lanthanum tungsten nitride (LaWN$_3$) [Pmc2$_1$, #26] | HSE | calculated band gap 1.2 eV [observed: LaWN3 (R3c): band gap = 1.2 eV (powder)]
lanthanum indium nitride (La$_2$InN) [P6$_3$/mmc, #194] | HSE (remark: doubtful: it includes the strain energy of another functional's geometry) | ΔH$_f$ -0.9 eV atom⁻¹
Fe7Pd [R-3m] | SevenNet-l3i5 (machine-learned potential) | ΔH$_f$ -0.1 eV atom⁻¹
nickel indium arsenide (NiInAs) [P4/nmm, #129] | SevenNet-l3i5 (machine-learned potential) (remark: without LO-TO splitting) | top zone-centre optical mode 192 cm^-1
HgCd3O4 [Pmmm], -1.5% uniaxial strain along [010] | BEEF-vdW | energy difference ΔE with respect to the unstrained lattice 0.988 meV per atom | uniaxial stress (+ tensile, − compressive) -1.450 GPa
ordered MoS$_{1.75}$Se$_{0.25}$ [Cm, #8] | optPBE-vdW | direction-averaged hole mass m$_h$ (harmonic mean) 0.887 mₑ
Ga3AlP2Sb2 [R3m] | DFT-LDA (remark: doubtful: it includes the strain energy of another functional's geometry) | ΔH$_f$ -0.2 eV atom⁻¹
Ir-In compound IrIn$_6$ [P4/mmm, #123] | r²SCAN (remark: without LO-TO splitting) | top zone-centre optical mode 158 cm^-1
lithium silver bismuth bromide (Li$_2$AgBiBr$_6$) [R3, #146], (0001)-plane biaxial strain: +3%, cell clamped out of plane | HSE12s | calculated E$_g$ (direct) 4.053 eV
Hf-V-In compound HfV$_2$In$_4$ [I4/mmm, #139] | r²SCAN | volume 19 A^3/atom
HfInSeS [R3m, #160] | optB88-vdW | ΔH$_f$ -1.2 eV atom⁻¹
Nb2VMn3 [P4/mmm], +3% biaxial strain in the (110) plane, other dimensions held | r²SCAN (remark: without LO-TO splitting) | top zone-centre optical mode 315 cm^-1
HfGeO$_4$ [I4$_1$/a, #88], under biaxial strain of -1.2% in the (001) plane | DD-RSH-CAM+SOC | calculated band gap 7.9 eV
GaAl$_3$P$_3$Sb [Amm2, #38] | r²SCAN | effective mass of electrons 0.31 mₑ
Ta-Au compound TaAu$_4$ [C2/m, #12] | vdW-DF-C09 | calculated band gap 0.0 eV
Ti$_3$CN$_2$ [I4/mmm, #139] | PET-OMAD-S (machine-learned potential) | volume 9 A^3/atom
K$_5$AgO$_2$Te [P4/mmm, #123] | r²SCAN | ΔH$_f$ -1.2 eV atom⁻¹
CsKNaP [P-3m1] | r2SCAN+D3(BJ) | calculated E$_g$ (direct) 0.553 eV
ordered AlSe$_{0.5}$S$_{0.5}$ [P3m1, #156] | HSE06+D3 | softest optical mode frequency at q = 0 (negative if unstable) 16.34 cm^-1
La$_2$CuAuZn$_4$SnGe [Amm2, #38] | GGA-PBEsol | volume 20 A^3/atom
Ge$_2$AlTaO$_6$ [Pmm2, #25] | MS-PBEl (remark: doubtful: it includes the strain energy of another functional's geometry) | ΔH$_f$ -2.0 eV atom⁻¹
Cu2GaAlSe4 [I-4], +1.8% shear strain between [110] and [001] | PET-OMAD-S (machine-learned potential) | energy difference ΔE with respect to the unstrained lattice 0.821 meV per atom | τ 0.685 GPa
Ag$_2$CdSiSeTe$_3$ [Cm, #8], under biaxial strain of -2.4% in the (100) plane | r²SCAN (remark: without LO-TO splitting) | top zone-centre optical mode 388 cm^-1
BSe [Fmm2, #42] | PET-MAD-S 1.6+D3(BJ) (machine-learned potential) | volume 16 A^3/atom